DFT results

## Na₄RaP₂ (space group R3̄m)
DFT (r2SCAN) results
theoretical minimum vertical band gap: 1.227 eV

## CsKPdH₂ (space group I4mm)
PET-OMAD-S (machine-learned potential) results
remark: without LO-TO splitting
maximum zone-center phonon frequency (no LO-TO splitting): 1672 cm^-1

## Y₂NbVO₈ (space group I4̄)
PET-OMat-S (machine-learned potential) results
volume: 13 Å³/atom

## Pd₇In (space group I4/mmm)
PET-MAD-S 1.6 (machine-learned potential) results
formation energy: -0.3 eV per atom

## Pd2Cu2Sn (space group I4mm)
HISS results
theoretical electronic band gap: 0.0 eV

## Ca2NiPtGa (space group Imm2), at 4.5 GPa
r²SCAN+rVV10 results
volume: 19 Å³/atom

## YTaO4 (space group P2/c), on the lattice of LaTaO4
DD-RSH-CAM+SOC results
theoretical electronic band gap: 7.0 eV
expt.: unstrained YTaO4 (P2/c): band gap 5.1 eV (powder, absorption edge and luminescence excitation)

## Li2AgAsS4 (space group I-42m), +4.5% biaxial strain in the (100) plane, other dimensions held
PET-OMat-S (machine-learned potential) results
E_strain: 18.57 meV per atom
average in-plane stress (σxx + σyy)/2 (tensile > 0): 2.820 GPa